1. Fe₆GaSi (space group P6̄m2, hexagonal): r2SCAN E_f -0.13 eV/atom
2. Co₂AgSb₄ (space group R3̄m, rhombohedral): PBEsol electronic DOS in a window of about ±0.2 eV centered on the Fermi energy 0.465 states/eV per atom, VRH shear modulus G 33.91 GPa, modulus of elasticity (Hill average) 91.82 GPa, C11 155.0 GPa, C12 89.06 GPa, C13 76.83 GPa
3. Sr₂AlNbO₆ (space group Fm3̄m, cubic), (111)-plane biaxial strain: +0.75%: AM05 calculated direct band gap 2.946 eV
4. α-PbO2-type MgH₂: PET-OMat-S (machine-learned potential) atomic volume 10.0 Å^3/atom; vs observed: MgH2 (P42/mnm): volume 10.27 Å³/atom (diffraction)
5. In2Si2O7 (space group C2/m), -4.5% biaxial strain in the (010) plane, other dimensions held: PBEsol electron band mass 0.38 m₀
6. Ta₂Zn (space group Fmmm, orthorhombic), +2% axial strain along [010] at fixed cross-section: PBEsol electronic DOS in a window of about ±0.2 eV centered on the Fermi energy 0.795 states/eV per atom, mean carrier speed at the Fermi energy 4.424 10⁵ m/s, strain-induced change in total energy 5.331 meV/atom, tension-positive uniaxial stress 5.247 GPa
7. Cs₂NiBi₂ (space group Cmcm, orthorhombic): revTPSS (remark: doubtful: it includes the strain energy of another functional's geometry) E_f -0.21 eV/atom
8. NiO2 (space group I41/amd): LDA atomic volume 9.7 Å^3/atom
9. Co₅AlCu (space group I4mm, tetragonal): PET-OMat-S (machine-learned potential) min. optical phonon freq. at Γ (imag. as negative) 110.0 1/cm
10. VTe (space group Cmcm, orthorhombic): WC maximum atom-resolved spin moment 1.880 Bohr magnetons
11. CoPtNi₆ (space group P6̄m2, hexagonal): PBEsol electronic DOS in a window of about ±0.2 eV centered on the Fermi energy 1.636 states/eV per atom, spin polarization near the Fermi level -77.41 %, VRH shear modulus G 86.19 GPa, modulus of elasticity (Hill average) 230.5 GPa, C11 378.8 GPa, C12 181.0 GPa
12. YGe₃O₆H₃ (space group R3m, rhombohedral): mBJ electron band mass 0.97 m₀
13. SrCd₂Cl₆ (space group C2/m, monoclinic): PBEsol atomic volume 28.1 Å^3/atom
14. IrCoSi (space group P4/nmm): r2SCAN (remark: without LO-TO splitting) ω_max(Γ) 463 1/cm
15. MnCo₂Sn (space group I4/mmm, tetragonal): PBEsol (remark: not the ground state) electronic DOS in a window of about ±0.4 eV centered on the Fermi energy 0.792 states/eV per atom, maximum atom-resolved spin moment 3.225 Bohr magnetons, MAE per atom (> 0 for easy axis) 0.102 meV/atom, MCA energy density (+ easy axis, − easy plane) 1.276 MJ/m³, orbital magnetic moment μ_L of the most magnetic species 0.028 Bohr magnetons; vs observed: MnCo2Sn (L2_1, Fm-3m): ordered moment 3.6 μB (for Mn)
16. Sn₄HfS₄Se₆ (space group P3m1, trigonal): r2SCAN+D3(BJ) atomic volume 24.8 Å^3/atom
17. Ga₄Al₂PSb₅ (space group R3, rhombohedral), (101̄0)-plane biaxial strain: -1.5%: PBEsol (remark: doubtful: the gap is so narrow that the bands may be crossed or inverted) calculated direct band gap 0.041 eV
18. Pb₂FeTaO₆ (space group P4/mmm, tetragonal), (110)-plane biaxial strain: -2.4%: SevenNet-0 (machine-learned potential) (remark: not the ground state) atomic volume 12.9 Å^3/atom
19. In₃Al₃N₅Sb (space group P3m1, trigonal): r2SCAN electronic DOS in a window of about ±0.4 eV centered on the Fermi energy 0.093 states/eV per atom
20. Pt₁₀SnPb (space group Pmmm, orthorhombic): WC electronic DOS in a window of about ±0.4 eV centered on the Fermi energy 0.848 states/eV per atom
21. Y₃LuC₃ (space group Cc, monoclinic): r2SCAN electron band mass 0.23 m₀
22. Ta₂PtAl₃ (space group R3̄m, rhombohedral): r2SCAN+SOC E_f -0.67 eV/atom
23. CeFeO₃ (space group R3̄c, rhombohedral): MACE-MPA-0 (machine-learned potential) min. optical phonon freq. at Γ (imag. as negative) -126.0 1/cm
24. Fe2Ni9Ge (space group P4/mmm): HSE06 electronic DOS in a window of about ±0.4 eV centered on the Fermi energy 0.225 states/eV per atom, spin polarization near the Fermi level 18.57 %, maximum atom-resolved spin moment 3.560 Bohr magnetons